Simulation summary

LaAlSeS (Pm) (+0.8% biaxial strain in the (001) plane) was studied in LDA, where its V/N equals 22.7 Å3/atom.
Within SOGGA, RaCaSe2 (#166) is found to have a V/N of 31.1 Å3/atom.
Within r²SCAN, pyrochlore Lu2Ge2O7 (Fd-3m) is found to have a V/N of 10.7 Å3/atom. In the lab, Lu2Ge2O7 (P41212) shows a volume of 12.43 Å³/atom (diffraction).
Within EAM (force field), CoNiCu10 (#12) is found to have a V/N of 11.7 Å3/atom.